KZn4P2As [P4/mmm] / DFT (PBEsol) / calculated minimum vertical band gap 0.292 eV
InGaY2N4 [R3m] / HSE06 hybrid DFT / calculated minimum vertical band gap 1.723 eV
In5AlP4As2 [P3m1], +0.8% biaxial strain in the (0001) plane / GW (G₀W₀@HSE06) / calculated minimum vertical band gap 1.385 eV
Bi2O2BrI [P4mm] / DD-r2SCANH / calculated minimum vertical band gap 3.076 eV
RbInTe2 [I4/mcm] / DFT (PBEsol) / calculated minimum vertical band gap 1.307 eV
AgBiOTe [P4/nmm] / MVS / calculated minimum vertical band gap 1.138 eV
ScInS3 [R3c], on the lattice of ScBiS3 / revPBE0 / calculated minimum vertical band gap 2.933 eV
PbZn3Se2Te2 [Pm] / DD-r2SCANH / calculated minimum vertical band gap 2.465 eV
GaAl3P2As2 [Pmm2], P = 6 GPa / GLLB-SC / calculated minimum vertical band gap 2.316 eV
Pb2MgSnS4 [P2/m], cell parameters taken from Pb2MgSnSe4 / HSE06 hybrid DFT / calculated minimum vertical band gap 0.690 eV
Rb2CaMgAs2 [P-4m2], cell parameters taken from K2CaMgAs2 / HSE06 hybrid DFT / calculated minimum vertical band gap 2.152 eV
ordered FeAl1.5Ga0.5 [C2], biaxially strained by -1% in the (001) plane / DFT (PBEsol) (remark: doubtful: the gap is so narrow that the bands may be crossed or inverted) / calculated minimum vertical band gap 0.658 eV
GaAl2NP2 [Imm2], P = 3 GPa / DFT-LDA / calculated minimum vertical band gap 0.561 eV
Cd4SSe2Te [P-4m2] / rMGGAC / calculated minimum vertical band gap 1.687 eV
MgLu2SnO6 [R-3] / DD-RSH-CAM / calculated minimum vertical band gap 7.202 eV
AgCuZnSiTe4 [I-4] / r2SCAN meta-GGA / calculated minimum vertical band gap 0.445 eV
Ga2PBi [I-42d] / HSE06 hybrid DFT / calculated minimum vertical band gap 0.431 eV
cubic Si3N4, +3.6% [001]/[110] shear strain / HISS / calculated minimum vertical band gap 5.100 eV; vs lab value: unstrained Si3N4 (c (cubic), Fd-3m): band gap = 4.8 eV
Mg2Cd3S5 [R3m], at 0.5 GPa / HSE06 hybrid DFT / calculated minimum vertical band gap 2.738 eV
NaO [P63/mmc], P = 1.5 GPa / HSE06 hybrid DFT / calculated minimum vertical band gap 3.999 eV
scheelite-type CaMoO4, biaxially strained by +2% in the (001) plane / DFT-LDA / calculated minimum vertical band gap 3.155 eV; vs lab value: unstrained CaMoO4 (tetragonal scheelite, I41/a): band gap = 4.5 eV (single crystal, optical absorption)
Sr2CdBr6 [P-31m], P = 1.5 GPa / RS-DDH / calculated minimum vertical band gap 5.375 eV
Li2MgCdSb2 [P-4m2] / DFT (PBEsol) / calculated minimum vertical band gap 0.908 eV
GaNbO4 [P2/c] / HSE06 hybrid DFT / calculated minimum vertical band gap 4.807 eV
wurtzite InSb, +1.8% [1-100]/[0001] shear strain / HSE06 hybrid DFT (remark: doubtful: the gap is so narrow that the bands may be crossed or inverted) / calculated minimum vertical band gap 0.125 eV; vs lab value: unstrained InSb (sphalerite, F-43m): band gap = 0.17 eV (300 K, direct)
Sb2Se2Te [R-3m], uniaxial [0001] strain of -3% / r2SCANh / calculated minimum vertical band gap 0.528 eV
zinc-blende AlSb / GLLB-SC / calculated minimum vertical band gap 2.623 eV; vs lab value: smallest direct gap = 2.2 eV (zincblende, 300 K)
CaO2 [Pna21], biaxially strained by -2% in the (001) plane / DFT (PBEsol) / calculated minimum vertical band gap 3.623 eV
BaS [R3m] / LDA (VWN) / calculated minimum vertical band gap 2.349 eV; vs lab value: BaS (NaCl type, Fm-3m): smallest direct gap = 3.94 eV (single crystal, 2 K, direct gap at X point)
Ba3SrTa2O9 [P-3m1], biaxially strained by +2.4% in the (10-10) plane / AM05 / calculated minimum vertical band gap 3.469 eV
tetragonal SiS2, uniaxial [100] strain of +1% / TASK / calculated minimum vertical band gap 4.502 eV
Ba2MgSeO6 [Fm-3m] / DFT-LDA / calculated minimum vertical band gap 0.807 eV